PBEsol predicts that vaesite (NiS2) has a volume of 14.0 Å³ per atom. Measurements on it find a volume of 15.33 Å³/atom (diffraction). SevenNet-l3i5 (machine-learned potential) predicts that tetragonal O2Zr has a volume of 11.7 Å³ per atom. When it is measured, the volume is 11.13 Å³/atom (diffraction). SevenNet-0 (machine-learned potential) gives GeO8Si2Sn (Pmmm) (remark: doubtful: the cell and its end members may not have kept one structure) an energy of mixing from GeSiO4 and SnSiO4 in the Pmmm structure of 12.09 meV/atom. LDA+U predicts that a (010)-oriented GeO4Ti surface (Cmmm) (slab thickness = 6.4 Å) (remark: doubtful: it includes the strain energy of another functional's geometry) has a surface energy of 1.17 J/m². PBEsol gives a (100)-oriented AgPd3 surface (I4/mmm) (slab thickness = 5.8 Å) a mean distance to the nearest neighbour of 2.722 Å, a distance between the film's outermost nuclei of 4.068 Å and a shortest distance between two atoms of 2.693 Å. PBE gives a sheet of Sc2SeS2 (remark: doubtful) an electron affinity of 5.18 eV. r2SCAN+D4 gives a sheet of Bi2In2As3Br3 (Cm) (2 layers) a computed band gap of 0.00 eV. HSE06@PBE predicts that HfZrSi2O8 (I-4m2) has a computed band gap of 6.98 eV. PET-OMAD-S (machine-learned potential) gives the neutral point defect V_Si (site 1 of 4) in HfSi4TiZr2 (Pm) (32 atoms per supercell, pure elements as reference) a formation energy of 2.44 eV. revPBE gives the point defect P_Si (site 3 of 3) in CSi3 (Imm2) (substituted fraction x = 1/24) (remark: doubtful: it includes the strain energy of another functional's geometry) a substitution energy of 0.95 eV. PBE predicts that the (001) surface of RhGe (Pnma) (6.5 Å film) (remark: doubtful) has a density of states within about 0.2 eV of the Fermi level of 0.337 states/eV per atom. PBEsol gives Tl2Ga2Te3Se (Fmm2) a bulk modulus of 29 GPa. PBEsol gives Si5C3Sn2 (Imm2) a volume of 16.3 Å³ per atom. PBE gives the neutral point defect V_Mn in beta-MnO2 (P42/mnm) (O-rich limit, 24-atom supercell) (remark: doubtful: it includes the strain energy of another functional's geometry) a formation energy of 2.28 eV. PBE gives the point defect Li_Cu in Cu2Sc (I4/mmm) (substituted fraction x = 1/18) a density of states within about 0.4 eV of the Fermi level of 0.418 states/eV per atom. PBE predicts that a (110)-oriented CrMo2 surface (I4/mmm) (slab thickness = 6.5 Å) (remark: doubtful) has a surface energy of 2.85 J/m². LDA gives a thin (010)-oriented layer of TaW (~12 Å thick ({110} of the parent cubic lattice), outermost Ta replaced by Nb) a work function of 4.44 eV. LDA gives the point defect Pt_Au in AuPd (R-3m) (12.5% Pt doping, in-plane biaxial strain of +1%, (0001) orientation (pseudocubic {111})) (remark: doubtful) a density of states within about 0.4 eV of the Fermi level of 0.830 states/eV per atom. r2SCAN predicts that double perovskite Ba2NaO6Os has a largest spin moment on one atom of 0.451 μB. r2SCAN predicts that the (110) surface of zinc-blende GaP (F-43m) (3.8 Å film) has an ionization potential of 5.83 eV. When it is measured, the ionisation energy is 6.01 eV ((110) face). HSEsol gives MoSe8W3 (Imm2) a computed widest gap near the Fermi level of 1.369 eV and a computed gap between filled and empty levels of 1.369 eV. PBE predicts that the neutral point defect V_Al (site 2 of 2) in Al3Sn (I4/mmm) (32 atoms/cell) (remark: doubtful) has a density of states within about 0.4 eV of the Fermi level of 0.475 states/eV per atom. PBEsol predicts that Li6O8PV (Pm) has a density of 2.593 g/cm³, a mean distance to the nearest neighbour of 1.749 Å, a lattice constant a of 4.878 Å, a lattice constant b of 6.204 Å, a lattice constant c of 5.324 Å and a β of the conventional cell of 90.02 °. PET-OMAD-S (machine-learned potential) predicts that Si5C2Ge3 (I-4m2) has an elastic constant C44 of 75.01 GPa, a Poisson's ratio (Hill average) of 0.263, a Vickers hardness (empirical estimate) of 9.498 GPa, a longitudinal speed of sound in a polycrystal of 7.056 km/s, a transverse speed of sound in a polycrystal of 3.999 km/s and an elastic Debye temperature of 523.8 K.